When Ta2NbCo9 (space group P-3m1) (+3% uniaxial strain along [11-20], other dimensions held) is calculated with PBEsol, the density of states within about 0.4 eV of the Fermi level is 1.145 states/eV per atom, the energy relative to the unstrained cell is 14.44 meV/atom and the uniaxial stress, positive in tension is 12.97 GPa.
We ran PBE on NaYIr5Au5 (space group Cmm2) and found that its density of states within about 0.4 eV of the Fermi level is 0.691 states/eV per atom.
We ran PBE on Co6GeSi5 (space group Pmm2) (-2.25% uniaxial strain along [001], other dimensions held) and found that its density of states within about 0.4 eV of the Fermi level is 0.621 states/eV per atom, its spin polarisation near the Fermi level is -6.89 % and its largest spin moment on one atom is 0.478 μB.
When Al2Ti3V3C4 (space group P3m1) (sheared by +0.75% between the [0001] and [1-100] axes) is calculated with PBE, the density of states within about 0.4 eV of the Fermi level is 0.445 states/eV per atom, the energy relative to the unstrained cell is 0.291 meV/atom and the shear stress is 1.052 GPa.
When Bi2Pt3Se2 (space group I213) (-2% uniaxial deformation along [110]) is calculated with PBE, the density of states within about 0.4 eV of the Fermi level is 0.278 states/eV per atom, the energy relative to the unstrained cell is 0.951 meV/atom and the uniaxial stress, positive in tension is -0.636 GPa.
We ran PBE on MnMg6LiO8 (space group P4/mmm) and found that its density of states within about 0.4 eV of the Fermi level is 0.044 states/eV per atom, its spin polarisation near the Fermi level is 52.34 % and its largest spin moment on one atom is 3.634 μB.
When Si11C (space group Cm) (+4.5% shear strain between [010] and [001]) is calculated with GFN1-xTB (tight binding), the density of states within about 0.4 eV of the Fermi level is 0.117 states/eV per atom, the energy relative to the unstrained cell is 3.534 meV/atom and the shear stress is 1.514 GPa.
When Sn2Nb (space group Fddd) is calculated with vdW-DF2, the density of states within about 0.4 eV of the Fermi level is 0.529 states/eV per atom.
When AuMn2 (space group Cmcm) is calculated with PBEsol, the density of states within about 0.4 eV of the Fermi level is 1.085 states/eV per atom and the largest spin moment on one atom is 3.036 μB. Experiment gives AuMn2 (I4/mmm) an ordered moment of 4.56 μB (single crystal, for Mn, 295 K, single-crystal neutron diffraction).
We ran PBE+D3(BJ) on Y5AsSe3Te3 (space group P3m1) (in the Bi5AsSe3Te3 lattice) and found that its density of states within about 0.4 eV of the Fermi level is 0.585 states/eV per atom.
When Cu5In3O4 (space group C2/m) is calculated with PBE+U, the density of states within about 0.4 eV of the Fermi level is 0.189 states/eV per atom.
We ran revTPSS on ordered Hf0.5Ti0.5Si1.5Ge0.5 (space group Cm) and found that its density of states within about 0.4 eV of the Fermi level is 0.309 states/eV per atom.
We ran PBEsol on Co2Ni3Si10 (space group Immm) (+2% biaxial strain in the (001) plane, other dimensions held) and found that its density of states within about 0.4 eV of the Fermi level is 0.204 states/eV per atom, its energy relative to the unstrained cell is 12.34 meV/atom and its mean in-plane stress, positive in tension is 7.322 GPa.
When Fe4CrB2Si (space group I4/mcm) (pressure: 2.5 GPa) is calculated with r2SCAN, the density of states within about 0.4 eV of the Fermi level is 0.612 states/eV per atom, the spin polarisation near the Fermi level is -7.91 % and the largest spin moment on one atom is 1.985 μB.
We ran PBEsol on Hf2WTiO8 (space group C2/m) (-0.8% biaxial strain in the (010) plane) (remark: doubtful) and found that its density of states within about 0.4 eV of the Fermi level is 0.536 states/eV per atom.
We ran PBEsol on Cr3NbTa4C4 (space group Pm) (in the Ta4NbMo3C4 lattice) and found that its density of states within about 0.4 eV of the Fermi level is 0.597 states/eV per atom.
We ran AM05 on TiWMoRuO8 (space group Pm) (in the HfMoWTiO8 lattice) and found that its density of states within about 0.4 eV of the Fermi level is 0.471 states/eV per atom.
When tetragonal Nb5Ge3 is calculated with PBE, the density of states within about 0.4 eV of the Fermi level is 0.448 states/eV per atom.
When Nb2ZrBa3O9 (space group P4/mmm) is calculated with r²SCAN+rVV10, the density of states within about 0.4 eV of the Fermi level is 0.180 states/eV per atom.
When PbSi2Ge3 (space group C222) (+3% (010) biaxial strain, out-of-plane dimension fixed) is calculated with PBE, the density of states within about 0.4 eV of the Fermi level is 0.108 states/eV per atom, the energy relative to the unstrained cell is 16.39 meV/atom and the mean in-plane stress, positive in tension is 3.325 GPa.
We ran PBEsol on CoMnSc12Te4 (space group P-62m) (pressure: 2 GPa) and found that its density of states within about 0.4 eV of the Fermi level is 1.001 states/eV per atom.
When Sb2BiClI2 (space group Pmc21) is calculated with LDA, the density of states within about 0.4 eV of the Fermi level is 0.206 states/eV per atom.
We ran PBEsol on TiNi15Al4 (space group P4/mmm) (-0.75% biaxial strain in the (110) plane) (remark: doubtful) and found that its density of states within about 0.4 eV of the Fermi level is 0.786 states/eV per atom.
When HfZr2CN2 (space group C2) is calculated with LDA, the density of states within about 0.4 eV of the Fermi level is 0.273 states/eV per atom.
We ran PBEsol on AlHf6SiC4 (space group P-6m2) and found that its density of states within about 0.4 eV of the Fermi level is 0.261 states/eV per atom.
We ran r²SCAN+D3(BJ)-ATM on ordered RuCl1.5Br1.5 (space group Pm) (+1% (001) biaxial strain, out-of-plane dimension fixed) (remark: doubtful) and found that its density of states within about 0.4 eV of the Fermi level is 0.577 states/eV per atom.
We ran PBE on TiWO4 (space group Pnc2) (uniaxial strain ∥ [100]: -2.4%, transverse dimensions constant) and found that its density of states within about 0.4 eV of the Fermi level is 0.619 states/eV per atom, its energy relative to the unstrained cell is 6.491 meV/atom and its uniaxial stress, positive in tension is -8.465 GPa.
When TaNb2VO8 (space group P2/m) (-1.5% (100) biaxial strain, out-of-plane dimension fixed) is calculated with PBEsol, the density of states within about 0.4 eV of the Fermi level is 0.444 states/eV per atom, the spin polarisation near the Fermi level is 32.92 %, the largest spin moment on one atom is 1.625 μB, the energy relative to the unstrained cell is 7.633 meV/atom and the mean in-plane stress, positive in tension is -7.350 GPa.
When VTa3C4 (space group P21/m) (-1% isotropic strain within the (001) plane) is calculated with PBEsol, the density of states within about 0.4 eV of the Fermi level is 0.375 states/eV per atom, the energy relative to the unstrained cell is 4.338 meV/atom and the mean in-plane stress, positive in tension is -6.602 GPa.
We ran MS2 on ordered W0.5Mo0.5Ge0.75Si1.25 (space group Pm) and found that its density of states within about 0.4 eV of the Fermi level is 0.142 states/eV per atom.
We ran r2SCAN on ordered RuNiGe0.75Si1.25 (space group Pm) and found that its density of states within about 0.4 eV of the Fermi level is 0.295 states/eV per atom.
We ran LDA on ordered Zn0.5Cd0.5Ni2O4 (space group F-43m) and found that its density of states within about 0.4 eV of the Fermi level is 0.612 states/eV per atom, its spin polarisation near the Fermi level is 53.80 % and its largest spin moment on one atom is 0.625 μB.